Simulation summary

[r²SCAN+D3(BJ)] trigonal selenium (No. 152) (remark: without LO-TO splitting): top optical phonon = 234 cm⁻¹ [expt.: highest zone-centre phonon = 233 cm⁻¹ (trigonal, vibrational spectroscopy)]
[SevenNet-0 (machine-learned potential)] RbCsPtF6 (P312): elastic constant C44 = 5.05 GPa, Poisson's ratio (Hill average) = 0.348, longitudinal speed of sound in a polycrystal = 2.344 km/s, transverse speed of sound in a polycrystal = 1.132 km/s, elastic Debye temperature = 132.5 K
[r²SCAN] YAlN₂ (No. 156): volume = 14.2 Å³ per atom
[DFT-LDA] Ga₃P₂As (No. 44): calculated smallest direct gap = 1.283 eV
[r²SCAN+SOC] CsYSnCl₆ (No. 149): volume = 37.9 Å³ per atom
[PET-MAD-S 1.6 (machine-learned potential)] Ca2GeSi (Amm2) (remark: without LO-TO splitting): top optical phonon = 295 cm⁻¹
[r²SCAN] TaMoN₂ (No. 150): resistivity from phonons at 300 K (in the basal plane) = 170.7 μΩ cm, resistivity from phonons at 300 K (along c) = 109.8 μΩ cm, electron-phonon coupling constant λ = 0.957, electrons' mean free path at 300 K = 1.528 nm
[r²SCAN] LiBa₂AgSb₂ (No. 187): energy of formation = -1.04 eV per atom
[GGA-PBEsol] InGaAl₂Sb₂As₂ (No. 8): longitudinal speed of sound in a polycrystal = 4.489 km/s, transverse speed of sound in a polycrystal = 2.508 km/s, elastic Debye temperature = 277.3 K
[r²SCAN] LaYIn2S6 (Pmn21): static permittivity = 22.1
[r²SCAN] MgLa2Al (Fm-3m), on the lattice of MgY2Al (remark: without LO-TO splitting): top optical phonon = 246 cm⁻¹
[GGA-PBEsol] GePb5C2 (P3m1): density = 9.343 g/cm³, mean distance to the nearest neighbour = 2.372 Å, lattice constant a = 3.641 Å, lattice constant c = 17.54 Å, mean distance from the Pb site to its first shell of neighbours = 2.820 Å
[r²SCAN] Mn2SnTe4 (Cmmm) (remark: not the ground state): net moment = 0.00 μB per atom
[HSE] NiPtAl2 (P4/mmm), -0.8% uniaxial strain along [001]: density of states within about 0.2 eV of the Fermi level = 0.318 states/eV per atom, mean Fermi velocity = 8.654 10⁵ m/s, energy relative to the unstrained cell = 0.431 meV/atom, uniaxial stress, positive in tension = -0.310 GPa
[PET-OMat-S (machine-learned potential)] Li3CeBi2 (P-3m1) (remark: without LO-TO splitting): top optical phonon = 345 cm⁻¹
[r²SCAN] Ta7In (Fm-3m), on the lattice of Zr7In: mean distance to the nearest neighbour = 3.192 Å, mean distance from the Ta site to its 12 nearest neighbours = 3.192 Å
[PBEsol on HSE06 bands + spin-orbit coupling] GaAl3N4 (P-43m), -1.5% biaxial strain in the (111) plane (remark: doubtful): hole mobility at 300 K (mean over directions) = 38.70 cm²/(V s), hole mobility at 300 K (normal to the strained plane) = 12.22 cm²/(V s)
[GGA-PBEsol] RuSn₂ (No. 140), (100) in-plane biaxial strain of -1.6%: density of states within about 0.2 eV of the Fermi level = 0.677 states/eV per atom, energy relative to the unstrained cell = 8.042 meV/atom, mean in-plane stress, positive in tension = -4.298 GPa
[GGA-PBEsol] TiNb2Ru2N5 (P3m1): lowest optical phonon at the zone centre (negative if imaginary) = -176.0 cm⁻¹
[WC] Mo₃As (No. 223), lattice fixed to that of Nb₃As (remark: doubtful): density of states within about 0.2 eV of the Fermi level = 0.836 states/eV per atom
[r²SCAN+SOC] CuSi (No. 71): volume = 13.8 Å³ per atom
[HSE] Li2MgSnSe4 (I-4): calculated smallest direct gap = 2.817 eV [expt.: Li2MgSnSe4 (orthorhombic diamond-like, Pmn21): band gap = 2.62 eV (powder, 300 K, UV-vis-NIR diffuse reflectance)]
[GGA-PBEsol] K₂GeF₂Cl₄ (No. 139) (remark: without LO-TO splitting): top optical phonon = 594 cm⁻¹
[GGA-PBEsol] Na2Li2SnO4 (C2/m), -1.5% uniaxial strain along [100] (remark: without LO-TO splitting): top optical phonon = 588 cm⁻¹
[HSE] ScPt2In (P4/mmm): volume = 17.6 Å³ per atom
[GGA-PBEsol] Li₃Ag₂HgAt₆ (No. 157): calculated band gap = 0.00 eV
[HSE] Nb5Pd (Cmmm), +2% biaxial strain in the (010) plane, other dimensions held: lowest optical phonon at the zone centre (negative if imaginary) = 90.85 cm⁻¹
[vdW-DF3-opt1] TiSiO4 (Cmmm), at 5 GPa: volume = 9.0 Å³ per atom
[HSE] Al3P2Sb (I-4m2), -2% biaxial strain in the (001) plane: calculated smallest direct gap = 1.859 eV
[PET-MAD-S 1.6 (machine-learned potential)] Sr₄PbS₅ (No. 139): elastic constant C44 = 25.75 GPa, Poisson's ratio (Hill average) = 0.237, longitudinal speed of sound in a polycrystal = 4.787 km/s, transverse speed of sound in a polycrystal = 2.810 km/s, elastic Debye temperature = 307.4 K
[GGA-PBEsol] CaAl₂Te₄ (No. 125): volume = 30.2 Å³ per atom
[rSCAN] lithium peroxide (No. 136): calculated band gap = 3.98 eV [expt.: LiO (P63/mmc): optical gap = 3.0 eV (powder, 295 K, UV/Vis diffuse reflectance)]